Simulation summary

When ordered Zr0.25Hf0.75C (R-3m) is calculated with r2SCAN, the density of states N(E) averaged over approximately E_F ± 0.2 eV is 0.120 states/eV per atom.
When full-Heusler Co2FeAl is calculated with revPBE (remark: doubtful), the density of states N(E) averaged over approximately E_F ± 0.2 eV is 0.254 states/eV per atom and the spin polarisation in the vicinity of the Fermi level is 71.73 %.
When LaAgPb5 (P4/mmm) is calculated with PBE+D3(BJ), the density of states N(E) averaged over approximately E_F ± 0.2 eV is 0.457 states/eV per atom.
When a nanosheet of TaMoS4 (+4.5% biaxial strain in its plane) is calculated with r2SCAN, the density of states N(E) averaged over approximately E_F ± 0.2 eV is 0.336 states/eV per atom.
When AuAg4In3 (P-6m2) is calculated with optB88-vdW (remark: doubtful), the density of states N(E) averaged over approximately E_F ± 0.2 eV is 0.341 states/eV per atom.
We ran LDA on ReSSe (R3m) and found that its density of states N(E) averaged over approximately E_F ± 0.2 eV is 0.697 states/eV per atom and its mean Fermi speed is 3.507 10⁵ m/s.
We ran PBE on Ni3Cu3Sn2 (Pmm2) (+1% uniaxial strain along [001]) and found that its density of states N(E) averaged over approximately E_F ± 0.2 eV is 0.529 states/eV per atom.
When TiN is calculated with PBE, the density of states N(E) averaged over approximately E_F ± 0.2 eV is 0.429 states/eV per atom and the mean Fermi speed is 6.955 10⁵ m/s.
When ordered Cd0.75Zn0.25 (Pm-3m) is calculated with LAK, the density of states N(E) averaged over approximately E_F ± 0.2 eV is 0.352 states/eV per atom.
When WMo3 (P2/m) (+3% biaxial strain in the (001) plane, other dimensions held) is calculated with BLYP, the density of states N(E) averaged over approximately E_F ± 0.2 eV is 0.635 states/eV per atom.
When MnFePtNi (P4mm) is calculated with LDA, the density of states N(E) averaged over approximately E_F ± 0.2 eV is 1.189 states/eV per atom, the mean Fermi speed is 2.652 10⁵ m/s, the spin polarisation in the vicinity of the Fermi level is -9.64 % and the maximum site-projected spin moment is 3.030 Bohr magnetons.
We ran LDA on CrNiB8 (C2/m) and found that its density of states N(E) averaged over approximately E_F ± 0.2 eV is 0.455 states/eV per atom and its maximum site-projected spin moment is 0.000 Bohr magnetons.
When Pb2ZrNbO6 (P4/mmm) (at 12 GPa) is calculated with LAK, the density of states N(E) averaged over approximately E_F ± 0.2 eV is 0.423 states/eV per atom.
When GaAlNSb (Pm) is calculated with PBE, the density of states N(E) averaged over approximately E_F ± 0.2 eV is 0.230 states/eV per atom.
When Ag2I3 (R-3c) (at 4.5 GPa) is calculated with RPBE+D3, the density of states N(E) averaged over approximately E_F ± 0.2 eV is 0.915 states/eV per atom.
When a nanosheet of ordered Zr0.5Ti0.5Se2 (-1% biaxial strain in its plane) is calculated with PBE, the density of states N(E) averaged over approximately E_F ± 0.2 eV is 0.191 states/eV per atom.
When MnCoSb4 (P2/m) (-1% uniaxial strain along [100]) is calculated with PBEsol, the density of states N(E) averaged over approximately E_F ± 0.2 eV is 0.485 states/eV per atom, the spin polarisation in the vicinity of the Fermi level is -35.86 %, the maximum site-projected spin moment is 2.106 Bohr magnetons, the energy relative to the unstrained structure is 0.528 meV per atom and the stress along the uniaxial loading direction (positive for tension) is -0.888 GPa.
When Sr2HfTaO6 (P4/mmm) is calculated with PBE, the density of states N(E) averaged over approximately E_F ± 0.2 eV is 0.237 states/eV per atom.
We ran PBE on bcc Ta and found that its density of states N(E) averaged over approximately E_F ± 0.2 eV is 1.347 states/eV per atom, its mean Fermi speed is 5.900 10⁵ m/s, its Voigt–Reuss–Hill shear modulus is 66.14 GPa, its Young's modulus (Voigt–Reuss–Hill average) is 178.4 GPa, its stiffness matrix element C11 is 266.5 GPa and its stiffness matrix element C12 is 162.0 GPa. Experiment gives it a shear modulus of 69.3 GPa (300 K, Hill average of single-crystal elastic constants), a Young's modulus of 186 GPa (bulk), a C11 of 267 GPa (bcc) and a C12 of 161 GPa (bcc).
We ran WC on La2Pd3IrSi4 (P4mm) (on the lattice of La2Pd3IrGe4) and found that its density of states N(E) averaged over approximately E_F ± 0.2 eV is 0.582 states/eV per atom.
When Ge4Si3C (P3m1) is calculated with PBEsol, the density of states N(E) averaged over approximately E_F ± 0.2 eV is 0.112 states/eV per atom.
When TaMoW2 (Pmmm) is calculated with SCAN, the density of states N(E) averaged over approximately E_F ± 0.2 eV is 0.388 states/eV per atom and the mean Fermi speed is 8.050 10⁵ m/s.
We ran LDA on CsCl-type ScCd and found that its density of states N(E) averaged over approximately E_F ± 0.2 eV is 1.110 states/eV per atom, its mean Fermi speed is 3.121 10⁵ m/s, its Voigt–Reuss–Hill shear modulus is 37.15 GPa, its Young's modulus (Voigt–Reuss–Hill average) is 97.45 GPa, its stiffness matrix element C11 is 106.2 GPa and its stiffness matrix element C12 is 76.33 GPa.
When double perovskite Ba2FeMoO6 (Fm-3m) is calculated with PBEsol, the density of states N(E) averaged over approximately E_F ± 0.2 eV is 0.199 states/eV per atom, the spin polarisation in the vicinity of the Fermi level is -100 % and the maximum site-projected spin moment is 3.569 Bohr magnetons. In the lab, it shows an ordered moment of 4.1 μB (for Fe, give or take 0.1, at 10 K, by neutron diffraction, on a powder).